[PBEsol0+SOC] Ge5S2Se2Te (space group R3m): computed widest gap in the density of states around EF = 0.830 eV, computed energy gap between occupied and unoccupied states = 0.830 eV
[MN15] AgNCO (space group Cmcm, orthorhombic), Si(O) center, 8.33% Si substitution (remark: doubtful): computed widest gap in the density of states around EF = 2.632 eV [lab value: undoped AgNCO (Cmcm): optical gap 4.0 eV (optical)]
[r²SCAN] cadmium carbodiimide (CdCN2) (space group R-3m, rhombohedral), Fe(Cd) center, site fraction 1/13 (remark: doubtful: the run may have ended in a false, metastable or unconverged electronic or spin state): computed widest gap in the density of states around EF = 1.554 eV, computed energy gap between occupied and unoccupied states = 0.000 eV
[optB88-vdW] Zr6Si2O15F (space group Cm, monoclinic), distant pair (remark: doubtful: the cells may differ in a second way, such as a distortion that only some of them made, so their differences needn't come from the stated change): computed widest gap in the density of states around EF = 3.227 eV, computed energy gap between occupied and unoccupied states = 0.189 eV
[HSE06] Mg3Hg2ZnTe6 (space group P3m1), neutral Zn-on-Mg antisite (site 1 of 3), 36-atom cell: computed widest gap in the density of states around EF = 0.967 eV, computed energy gap between occupied and unoccupied states = 0.967 eV
[HSE06] chalcopyrite copper gallium ditelluride, As(Cu) center, site fraction 1/8: computed widest gap in the density of states around EF = 1.138 eV, computed energy gap between occupied and unoccupied states = 1.138 eV [lab value: undoped CuGaTe2 (chalcopyrite, I-42d): band gap 1.24 eV]
[B3PW91] hexagonal LiO (space group P63/mmc), Na substituting for Li (site 1 of 2), 1 in 36: computed widest gap in the density of states around EF = 4.607 eV, computed energy gap between occupied and unoccupied states = 4.607 eV [lab value: undoped LiO (P63/mmc): optical gap 3.0 eV (powder, 295 K, UV/Vis diffuse reflectance)]
[HSE06+D3(BJ)] PtSSe (space group R-3m): computed widest gap in the density of states around EF = 0.238 eV, computed energy gap between occupied and unoccupied states = 0.238 eV
[DD-r2SCANH] InKBr3 (space group P-3, trigonal), Rb substitutional on K (9-fold site), 1 in 8: computed widest gap in the density of states around EF = 4.761 eV, computed energy gap between occupied and unoccupied states = 4.761 eV
[HSE06] Ga5AlAs3Sb3 (space group Cm), Se substituting for As (site 3 of 3), 1 in 9: computed widest gap in the density of states around EF = 0.825 eV, computed energy gap between occupied and unoccupied states = 0.000 eV
[LDA] lithium niobate-type zinc metagermanate, Rh(Ge) center, 25% Rh substitution: computed widest gap in the density of states around EF = 1.318 eV, computed energy gap between occupied and unoccupied states = 0.000 eV
[r2SCANh] MgAl10O16 (space group R3m, rhombohedral): computed widest gap in the density of states around EF = 6.464 eV, computed energy gap between occupied and unoccupied states = 6.464 eV
[r²SCAN] ordered PbS0.75Te0.25 (space group Cmmm, orthorhombic), P(S) center (site 2 of 2), site fraction 1/12: computed widest gap in the density of states around EF = 0.226 eV, computed energy gap between occupied and unoccupied states = 0.000 eV
[HSE06] BiGaO3 (space group Cm): computed widest gap in the density of states around EF = 3.473 eV, computed energy gap between occupied and unoccupied states = 3.473 eV
[vdW-DF-cx] MoO3-II (space group P21/m): computed widest gap in the density of states around EF = 1.914 eV, computed energy gap between occupied and unoccupied states = 1.914 eV [lab value: MoO3 (α, orthorhombic): band gap 3.0 eV (bulk, approximate value)]
[HSE06] Al10Ge2O19 (space group Cmc21, orthorhombic), F(O) center (site 15 of 15), site fraction 1/38: computed widest gap in the density of states around EF = 2.086 eV, computed energy gap between occupied and unoccupied states = 1.545 eV, total spin moment ms of the cell = 1 Bohr magnetons, highest spin magnetic moment among all atomic sites = 0.190 Bohr magnetons